DFT results

1. cubic HfO₃Pb in Pm-3m, no. 221, using the PbTiO₃ cell parameters: DFT-PBEsol stiffness matrix element C44 81.34 GPa, Poisson's ratio (Hill) 0.326, speed of sound (longitudinal, polycrystalline) 6.410 km/s, speed of sound (shear waves, polycrystal) 3.261 km/s, Debye characteristic temperature from elastic data 474.4 K
2. rock salt NZr in Fm-3m, no. 225: rVV10 stiffness matrix element C44 113.5 GPa [experiment: C44 138 GPa (295 K, neutron scattering)]
3. hexagonal BiKO₃Zn₄ in P-6m2, no. 187: MACE-MPA-0 (machine-learned potential) stiffness matrix element C44 15.37 GPa
4. rhombohedral AlGa₂O₆Sc in R3, no. 146, using the ScIn₂AlO₆ cell parameters: SevenNet-l3i5 (machine-learned potential) stiffness matrix element C44 51.81 GPa, Poisson's ratio (Hill) 0.361, speed of sound (longitudinal, polycrystalline) 6.044 km/s, speed of sound (shear waves, polycrystal) 2.817 km/s, Debye characteristic temperature from elastic data 416.2 K
5. trigonal Al₃NiRh in P3m1, no. 156: SevenNet-l3i5 (machine-learned potential) stiffness matrix element C44 48.36 GPa
6. Al4PBi2Sb in P3m1: SevenNet-0 (machine-learned potential) stiffness matrix element C44 16.34 GPa, Poisson's ratio (Hill) 0.345, speed of sound (longitudinal, polycrystalline) 3.747 km/s, speed of sound (shear waves, polycrystal) 1.823 km/s, Debye characteristic temperature from elastic data 198.4 K
7. cubic Cl₃KPb in Pm-3m, no. 221: DFT-PBEsol stiffness matrix element C44 3.19 GPa, Poisson's ratio (Hill) 0.344, speed of sound (longitudinal, polycrystalline) 3.321 km/s, speed of sound (shear waves, polycrystal) 1.617 km/s, Debye characteristic temperature from elastic data 165.4 K
8. trigonal Cd₅PbSe₆ in P-3m1, no. 164: PET-OMAD-S (machine-learned potential) stiffness matrix element C44 32.85 GPa